- Ca5ZnPb3 in P63/mcm: r²SCAN width of hyperbolic range 0.00 eV, mean interband ε2 from 800 to 2500 nm 19
- MnNi9Sn2 in No. 123: r²SCAN field gradient Vzz (Mn) 0.41 ×10²¹ V/m², field gradient's asymmetry (Mn) 0.00, quadrupole coupling size (Mn) 3.29 MHz, highest NQR line (Mn) 0.986 MHz, field gradient Vzz (Sn) 0.80 ×10²¹ V/m², field gradient's asymmetry (Sn) 0.00
- garnet-type Ca3Zn3Te2O12: r²SCAN shifted to the HSE06 gap onset of direct absorption at 10 per μm 4.98 eV, direct absorption at 589 nm 0.00 per μm, efficiency of an ideal solar cell 0.5 μm thick by direct absorption 0.0 %
- KZnIn6 in P4/mmm: r²SCAN absorption of a small sphere in water (400 to 700 nm) 13 μm²/μm³, absorption of a small sphere in water (700 to 1350 nm) 3.1 μm²/μm³
- RbPdIO6 in No. 149: r²SCAN energy of formation -0.7 eV per atom
- BaSrIrGe in No. 160: r²SCAN+rVV10 electrons per atom (filled shells, Ba 5p) 6.0, band centre from the Fermi level (filled shells, Ba 5p) -13.98 eV, electrons per atom (filled shells, Ir 5d) 8.4, band centre from the Fermi level (filled shells, Ir 5d) -2.47 eV, electrons per atom (filled shells, Ge 4s) 1.6, band centre from the Fermi level (filled shells, Ge 4s) -8.85 eV
- Ti2CrRh9 in No. 123: r²SCAN net moment 0.0 μB per atom
- Li2Ni3GaO8 in No. 12: r²SCAN+U mean electron mass 0.96 electron masses
- Tl2PbPuF8 in No. 47: r²SCAN shifted to the HSE06 gap calculated onset above band gap 0.12 eV, onset of direct absorption at 10 per μm 5.33 eV, direct absorption at 589 nm 0.00 per μm, efficiency of an ideal solar cell 0.5 μm thick by direct absorption 4.8 %
- Cs4Y2O4(O2) in No. 12: r²SCAN mean Bader basin volume (Cs) 32.7 Å³, mean Bader basin volume (Y) 13.7 Å³, mean Bader basin volume (O) 16.6 Å³
- Rb2PtI4Cl2 in C2/m: r²SCAN+rVV10 electron density of states mass 0.93 m_e, effective density of conduction states at 300 K 2.2e+19 per cm³, distance to the next conduction band 0.96 eV, hole mass 0.82 m_e, hole density of states mass 1.3 m_e, effective density of valence states at 300 K 3.9e+19 per cm³
- Sc2AsTe in R3m: r²SCAN permittivity at 633 nm (ε1) 10, permittivity at 633 nm (ε2) 12
- Sc4MnPt5 in No. 123: r²SCAN + spin-orbit coupling magnetic anisotropy constant -1.46 MJ/m³, magnetic anisotropy energy -1.6 meV per magnetic atom, spin magnetisation 0.32 T
- AgGaO2 in I-42d: r²SCAN shear modulus 14.8 GPa, Young's modulus 42.6 GPa, Poisson ratio 0.44, density 6.43 g/cm³, hydrostatic bulk modulus 110 GPa, universal anisotropy index 1.5 [experimental value: AgGaO2 (3-layer polytype, R-3m): bulk modulus 169 GPa (powder, synchrotron XRD to 9.7 GPa)]
- La5Ag2Ga2 in No. 64: r²SCAN resistivity times mean free path along worst axis 34.2 ×10⁻¹⁶ Ω m²
- Sr2PdAu3Sn4 in No. 115: r²SCAN states at Fermi level with spin-orbit coupling 0.44 per eV per atom
- SnSeS in No. 186: r²SCAN+rVV10 electron mass (in the ab plane) 0.32 m_e, electron mass (along c) 0.51 m_e
- La2HfO5 in Pnma: r²SCAN electron density of states mass 2.9 m_e, effective density of conduction states at 300 K 1.3e+20 per cm³, distance to the next conduction band 0.00 eV, hole mass 4.5 m_e, hole density of states mass 9.5 m_e, effective density of valence states at 300 K 7.3e+20 per cm³
- Sr5Al2F16 in No. 68: r²SCAN distance to the next valence band 0.00 eV
- NbCrNi6 in No. 25: r²SCAN mean Bader basin volume (Nb) 12.2 Å³, mean Bader basin volume (Cr) 9.9 Å³, mean Bader basin volume (Ni) 11.7 Å³
- Y3Mg3NiPt2 in P-62m: r²SCAN shear modulus 23.8 GPa, Young's modulus 65.2 GPa, Poisson ratio 0.37, density 6.98 g/cm³, hydrostatic bulk modulus 84.7 GPa, universal anisotropy index 0.21
- PrPm2N3 in P-3m1: r²SCAN shifted to the HSE06 gap refractive index at long wavelengths 3.71, electronic permittivity 13.8, refractive index at 589 nm 2.69, birefringence at long wavelengths 0.010, birefringence at 589 nm 0.003, onset of direct absorption at 1 per μm 0.73 eV
- Sc2Fe3Ru in No. 166: r²SCAN + spin-orbit coupling magnetic anisotropy constant -1.86 MJ/m³, magnetic anisotropy energy -0.35 meV per magnetic atom, spin magnetisation 0.79 T
- BaPd2Te4 in P21/m: r²SCAN+rVV10 energy above hull 81 meV/atom, cohesive energy 3.80 eV/atom, density 6.62 g/cm³, formation energy with spin-orbit coupling -0.770 eV/atom
- Sr2RuInN in No. 123: r²SCAN bulk modulus 69 GPa
- K2PbCu(NO2)6 in No. 69: HSE06 calculated band gap 2.1 eV
- Li2CuPuCl8 in No. 2: HSE06 calculated band gap 2.3 eV
- Sr4InBi8 in No. 25: r²SCAN+rVV10 field gradient Vzz (In) -2.77 ×10²¹ V/m², field gradient's asymmetry (In) 0.50, quadrupole coupling size (In) 51.8 MHz, highest NQR line (In) 8.45 MHz
- BaY4Al5 in No. 123: r²SCAN bulk modulus 54 GPa
- Y2RhPt5 in No. 55: r²SCAN nearest neighbours (Y–Rh) 2.86 Å, nearest neighbours (Pt–Pt) 2.87 Å, nearest neighbours (Y–Pt) 2.87 Å
- K3Ca2NpSe6 in C2/m: r²SCAN+rVV10 electrons per atom (filled shells, K 3p) 6.0, band centre from the valence band top (filled shells, K 3p) -13.06 eV, electrons per atom (filled shells, Np 6d) 2.5, electrons per atom (filled shells, Np 5f) 3.9, band centre from the valence band top (filled shells, Np 5f) -0.86 eV, electrons per atom (filled shells, Se 4p) 5.0
- TlSnBr3 in R3c: r²SCAN+rVV10 electron density of states mass 3.3 m_e, effective density of conduction states at 300 K 1.5e+20 per cm³, distance to the next conduction band 0.00 eV, hole mass 2.4 m_e, hole density of states mass 2.1 m_e, effective density of valence states at 300 K 7.4e+19 per cm³